PBEsol gives In4Ga4As7Sb (Amm2, no. 38) (under uniaxial strain of -0.8% in the [100] direction) a cell volume per atom of 26.0 Å^3/atom.
PBEsol gives Hf2TiSiO8 (I-4m2, no. 119) (under uniaxial strain of -2.4% in the [110] direction) a cell volume per atom of 11.2 Å^3/atom.
PET-OMat-S (machine-learned potential) predicts that Ta2ZnPb (Pmmm, no. 47) has a cell volume per atom of 19.0 Å^3/atom.
PBE predicts that ZrFe6Sn6 (P6/mmm, no. 191) has a cell volume per atom of 17.1 Å^3/atom.
optB88-vdW gives polar orthorhombic HfO2 (Pca2_1, no. 29) a cell volume per atom of 11.3 Å^3/atom. In experiments on HfO2 (P21/c), the volume is 11.53 Å³/atom (diffraction).
PBE gives Mg3Zn4O7 (R3m, no. 160) (R3m ordering, 43% unlike pairs) a cell volume per atom of 12.3 Å^3/atom.
PBE gives ordered Si0.625Ge0.375 (P-43m, no. 215) a cell volume per atom of 21.7 Å^3/atom.
PBE+D3(BJ) predicts that PtTe (R-3m, no. 166) ((0001)-plane biaxial strain: -1%) has a cell volume per atom of 22.2 Å^3/atom. Measurements on unstrained PtTe (R-3m) find a volume of 22.65 Å³/atom (diffraction).
PBEsol gives FeMg2TaO6 (Fm-3m, no. 225) a cell volume per atom of 10.9 Å^3/atom.
SevenNet-0 (machine-learned potential) predicts that ZrSi3O8 (R3m, no. 160) has a cell volume per atom of 20.3 Å^3/atom.
LDA gives AgGaSeTe (Cm, no. 8) (under uniaxial strain of -0.8% in the [001] direction) a cell volume per atom of 21.9 Å^3/atom.
PBE gives Pr3Fe6Ge2 (Im-3m) a cell volume per atom of 17.2 Å^3/atom.